{"formula": "TaTc", "sg": "Pm-3m", "xc": "r²SCAN", "atomic volume [Å3/atom]": 15.9, "lab value": "volume = 15.96 Å³/atom (diffraction)"}
{"formula": "anatase-type SnO2", "sg": "I41/amd", "xc": "DD-r²SCANH with spin-orbit coupling", "calculated Eg [eV]": 4.68, "lab value": "SnO2 (rutile, P42/mnm): band gap = 3.5 eV"}
{"formula": "Li7MgCu4Ge4", "sg": "P-43m", "case": "wavelength: 633, thickness: 10", "xc": "GGA-PBEsol", "smallest principal plasma frequency ħω_p [eV]": 6.09, "second-highest principal plasma energy divided by the highest": 1, "transparency bandwidth above the lowest plasmon energy [eV]": 0.30, "reflectance R at λ = 633 nm [%]": 9, "−Re(ε)/Im(ε) at a wavelength of 633 nm": 0.00, "CIE L*": 52}
{"formula": "Pb4SbP3", "sg": "P-3, No. 147", "xc": "r²SCAN+rVV10", "atomic volume [Å3/atom]": 30.6}
{"formula": "LuTe2", "sg": "P-3m1, No. 164", "xc": "r²SCAN", "charge-current spin polarization Pj (majority spin positive) [%]": 0.00, "minimum directional plasma frequency [eV]": 3.48, "maximum plasma frequency over all directions [eV]": 4.29, "ρ × λ [10⁻¹⁶ Ω m²]": 17.1, "(ρλ)_min (best transport axis) [10⁻¹⁶ Ω m²]": 15.3, "worst-axis ρλ product [10⁻¹⁶ Ω m²]": 22.3}
{"formula": "Ta6O", "sg": "P-1, No. 2", "case": "(111) facet", "xc": "r²SCAN", "vacuum work function [eV]": 4.46}
{"formula": "Mg2Hf3Ge3", "sg": "P63/mcm, No. 193", "xc": "r²SCAN", "ρ_calc [g/cc]": 8.95, "ΔE vs. competing phases [meV per atom]": 145, "atomization energy per atom [eV/atom]": 4.73, "D(EF) [per eV per atom]": 0.55}
{"formula": "defect pyrochlore TlNbO3", "xc": "r²SCANh", "net magnetization [μB/atom]": 0.00}
{"formula": "BeGeN2", "sg": "Pmc21, No. 26", "xc": "r²SCAN+rVV10", "modulus of rigidity (G) [GPa]": 159, "Young's modulus [GPa]": 383}
{"formula": "RbHgCdF6", "sg": "F-43m, No. 216", "xc": "r²SCAN", "remark": "the magnetic order is undecided", "largest atomic magnetic moment [Bohr magnetons]": 0.07, "net magnetization [T]": 0.02, "absolute spin polarisation at the Fermi level [%]": 0.00}
{"formula": "Ag4PbP12", "sg": "P21/c, No. 14", "xc": "r²SCAN", "ρ_calc [g/cc]": 4.82, "ΔE vs. competing phases [meV per atom]": 33, "atomization energy per atom [eV/atom]": 3.27}
{"formula": "Zn9Ga4Te11", "sg": "Pm, No. 6", "case": "(310) facet", "xc": "r²SCAN", "surface energy [J m-2]": 0.35}
{"formula": "TaTcSi", "sg": "P-62m, No. 189", "xc": "r²SCAN", "calculated Eg [eV]": 0.00}
{"formula": "Sc3ZrC3O", "sg": "Pm-3m, No. 221", "xc": "linear response in PBEsol", "electron-phonon mass enhancement parameter λ": 0.44}
{"formula": "Y2ZnS", "sg": "Cmcm", "xc": "r²SCAN", "formation energy [eV/atom]": -1.34}
{"formula": "TiNb4MoSn2", "sg": "P-4m2, No. 115", "xc": "r²SCAN", "300 K resistivity of 8-nm-wide square nanowires calculated with the r²SCAN functional [μΩ cm]": 175.0}
{"formula": "SeO2", "sg": "Pna21, No. 33", "case": "(120) facet", "xc": "r²SCAN+rVV10", "surface energy [J m-2]": 0.29}
{"formula": "Pt2AgCd", "sg": "I4/mmm, No. 139", "case": "(213) facet", "xc": "r²SCAN", "vacuum work function [eV]": 4.70}
{"formula": "PdO2", "sg": "Pnma, No. 62", "case": "wavelength: 248", "xc": "HSE", "refractive index n at 248 nm from the HSE06 band structure": 2.98, "birefringence at 248 nm from the HSE06 band structure": 0.925}
{"formula": "ZnIn4ON4", "sg": "Cmc21, No. 36", "case": "(110) facet", "xc": "r²SCAN+rVV10", "surface energy [J m-2]": 1.48}
{"formula": "Cu5NiGa2S8", "sg": "I-4m2, No. 119", "xc": "r²SCAN", "calculated Eg [eV]": 0.00}
{"formula": "Co2GaRh3S8", "sg": "R-3m, No. 166", "case": "(01-12) facet", "xc": "r²SCAN+rVV10", "surface energy [J m-2]": 1.02}
{"formula": "Bi2FeGaO6", "sg": "Pc", "xc": "r²SCAN+U, for one domain at 0 K", "absolute c-axis piezoelectric strain coefficient d33 [pC/N]": 131.8}
{"formula": "Au2Al3", "sg": "P-3m1, No. 164", "case": "(01-12) facet", "xc": "r²SCAN+rVV10", "vacuum work function [eV]": 4.71}
{"formula": "ScHfCN", "sg": "P4/mmm, No. 123", "xc": "r²SCAN, with independent particles", "imaginary refractive index k of the film at 248 nm": 1.39, "Re(ñ) of the film at 248 nm": 2.54}
{"formula": "CsMnGaF7", "sg": "C2, No. 5", "case": "temperature: 300", "xc": "Boltzmann equation in PET-OMat, on a structure that the potential relaxed and DFT didn't", "remark": "without scattering by spins", "κ_lat along the b axis at 300 K from the phonon Boltzmann equation with a machine-learned potential [W/mK]": 0.51, "c-axis κ_lat at 300 K from Boltzmann transport with a machine-learned force field [W/mK]": 1.37}
{"formula": "Cu(CO)(HF)(BF4)", "sg": "P21/m, No. 11", "xc": "BSE on r²SCAN", "O K-edge linear dichroism [Mb]": 10.95, "BSE core-exciton binding energy of the first O K-edge peak [eV]": 6.7}
{"formula": "Pr2NiSn4", "sg": "Pnma", "xc": "r²SCAN", "atomic volume [Å3/atom]": 25.3}
{"formula": "Pd2TeSe", "sg": "P-6m2, No. 187", "xc": "r²SCAN", "net magnetization [μB/atom]": 0.00}
{"formula": "PbTi2SnW2O12", "sg": "C2", "xc": "r²SCAN", "ρ_calc [g/cc]": 7.35, "atomization energy per atom [eV/atom]": 6.09}
{"formula": "NaPbPt6O8", "sg": "Pm-3, No. 200", "case": "(110) facet", "xc": "GGA-PBEsol", "surface energy [J m-2]": 1.31}
{"formula": "(BF3)(CF4)2(SeF4)", "sg": "P1, No. 1", "xc": "r²SCAN+D4", "atomic volume [Å3/atom]": 14.2}